Simulation summary

With GGA-PBEsol, we obtain for Sr2GeO4 (Fddd) (+0.8% uniaxial strain parallel to [100]) (remark: doubtful) a hole conductivity effective mass (directional harmonic mean) of 1.822 m0.
With EAM (force field), we obtain for intermetallic WAu4 (R-3m) (remark: without LO-TO splitting) a highest phonon wavenumber at q = 0 (without LO–TO splitting) of 135 cm⁻¹.
Calculations on RuBi4Br2 (I4/m) (+3% biaxial strain in the (110) plane) with vdW-DF-cx (remark: doubtful: the cells may differ in a second way, such as a distortion that only some of them made, so their differences needn't come from the stated change) yield a hole conductivity effective mass (directional harmonic mean) of 0.835 m0.
With PET-OMat-S (machine-learned potential), we obtain for intermetallic W2CoNiAl4 (P4mm) an average volume per atom of 14 Å³ per atom.
With HSE06, we obtain for silver gold antimonide (Ag2AuSb4) (C2/m) ((001) biaxial strain, ε∥ = +1%, ε⊥ = 0) (remark: doubtful: a control may not isolate what it is meant to, or may not be quite as described) an electronic density of states near the Fermi level (within about 0.2 eV) of 0.422 states/eV per atom.
With HSE06, we obtain for HgCdSeTe (P3m1) (+1.2% uniaxial strain along [1-100]) a computed direct gap Eg,dir of 0.177 eV.
Calculations on zircon-type VScO4 (I41/amd) (biaxially strained by +2% in the (001) plane) with GGA-PBEsol yield a computed band gap of 2.6 eV. Measurements on unstrained VScO4 (I41/amd) find an optical gap of 3.49 eV (77 K, lowest band of the luminescence excitation spectrum).
Calculations on PI5 (P4/nmm) (under 4 GPa pressure) with r²SCAN+D3(BJ) yield a computed band gap of 0.0 eV.
With HSE06, we obtain for NbTiMoSe6 (P3m1) (remark: doubtful) a largest on-site spin moment of 0.715 μ_B.
Calculations on intermetallic Fe3Co2Ni7 (C2) (biaxially strained by +2% in the (001) plane) with PBEsol+SOC yield a total magnetic moment per atom of 1.3 μB per atom.
With r²SCAN, we obtain for yttrium tantalum oxide (YTa7O19) (P-6c2) a static k value of 38.
Calculations on β-Ni4Mo with optB86b-vdW yield an average volume per atom of 11 Å³ per atom. When it is measured, the volume is 11.66 Å³/atom (diffraction).